Computed values

When wurtzite indium phosphide is calculated with PET-MAD-S 1.6 (machine-learned potential), the volume is 25.7 Å³/atom. When InP (F-43m) is measured, the volume is 25.03 Å³/atom (diffraction).
When ordered Ga₀.₇₅Al₀.₂₅N in Pmc2₁ is calculated with MACE-MPA-0 (machine-learned potential), the volume is 11.4 Å³/atom.
We ran MACE-MPA-0 (machine-learned potential) on Fe3 Mn2 in C2/m and found that its volume is 11.1 Å³/atom.
When ordered Mg₀.₅Zn₀.₅I₂ in P2/m is calculated with PET-MAD-S 1.6+D3(BJ) (machine-learned potential), the volume is 32.6 Å³/atom.
We ran SevenNet-l3i5 (machine-learned potential) on Cu3 In1 Y4 in Im3̄m and found that its volume is 22.9 Å³/atom.
We ran optB88-vdW on Ge2 Mg3 N3 P3 Si1 in P31m and found that its volume is 17.1 Å³/atom.
We ran LDA on Mo1 W2 in Cmme and found that its volume is 15.4 Å³/atom.
When Rb3AgCr2O8 in P-3m1 is calculated with vdW-DF-cx, the volume is 17.1 Å³/atom.
When Ba2 O6 Sn1 Ti1 in Fm3̄m is calculated with LDA, the volume is 13.0 Å³/atom.
When Ni1 Pt1 Si2 in Pmn2₁ is calculated with PBEsol, the volume is 13.4 Å³/atom.
We ran PBE on I6 K4 Sn1 in Pbam and found that its volume is 43.6 Å³/atom.
When ordered In₀.₇₅Ga₀.₂₅Te₀.₅Se₀.₅ in C2 is calculated with PBEsol, the volume is 27.7 Å³/atom.
We ran PBEsol on Fe3 Ni2 Pt1 in C2/m and found that its volume is 11.7 Å³/atom.
We ran r2SCAN on yttrium orthoaluminate in R3̄c and found that its volume is 10.1 Å³/atom. In the lab, YAlO3 (P63/mmc) shows a volume of 12.34 Å³/atom (diffraction).
When Al2 Co1 Ni1 in P4/mmm is calculated with EAM (force field), the volume is 13.2 Å³/atom.
We ran r2SCAN on tantalum nitride in I4₁md and found that its volume is 10.8 Å³/atom. Experimentally, TaN (P6/mmm) has a volume of 11.31 Å³/atom (diffraction).
We ran PBE on 4H-silicon carbide in P6₃mc and found that its volume is 10.5 Å³/atom. Experimentally, SiC (R3m) has a volume of 10.35 Å³/atom (diffraction).
We ran MACE-MPA-0+D3(BJ) (machine-learned potential) on Ge1 N8 Si4 Zr1 in Pm and found that its volume is 11.7 Å³/atom.
We ran PET-OMat-S (machine-learned potential) on Al1 Ga2 P3 in Imm2 and found that its volume is 20.9 Å³/atom.
When Cd2 Hg1 S6 Zn3 in Pm is calculated with PBEsol, the volume is 22.0 Å³/atom.
When ordered Zr₀.₅Ti₀.₅N in R3̄m is calculated with MACE-MPA-0 (machine-learned potential), the volume is 10.9 Å³/atom.
When As1 I1 Sn2 in R3̄m is calculated with LDA, the volume is 28.7 Å³/atom.
When Nb1 W3 in Cmmm is calculated with PET-OMat-S (machine-learned potential), the volume is 16.6 Å³/atom.
We ran rev-vdW-DF2 on lead selenide in Cmcm and found that its volume is 28.7 Å³/atom. In the lab, PbSe (Fm-3m) shows a volume of 28.67 Å³/atom (298 K, diffraction).